PET-OMAD-S (machine-learned potential) gives LuWO₄ (P2/c) (at 15 GPa) a wavenumber of the lowest-lying optical phonon at the Brillouin zone centre (negative if imaginary) of 18.33 cm^-1.
r2SCAN predicts that BeHF (I2₁2₁2₁) (-3% (100) biaxial strain) has a unit cell dimension b of 4.375 Å, a c of 6.595 Å, a mass density of 1.643 g/cm3, an average nearest-neighbour interatomic distance of 1.470 Å, a minimum first-shell coordination distance d_min of F of 1.542 Å and a distance from fluorine to the furthest atom in its first coordination sphere of 1.542 Å.
r2SCAN predicts that ScRbO₂ (R3̄m) has a mass density of 4.061 g/cm3, an average nearest-neighbour interatomic distance of 2.253 Å, a lattice constant a of 3.276 Å, a c of 21.43 Å and an average distance from the Rb site to its 2 nearest neighbors of 2.521 Å. As measured, ScRbO2 (R-3m) has a = 3.25, c = 19.2 Å (powder, X-ray diffraction).
PBEsol predicts that GeSi₄C (Imm2) (keeping the SnSi₄C lattice) (remark: without LO-TO splitting) has an ω_max(Γ) of 538 cm^-1.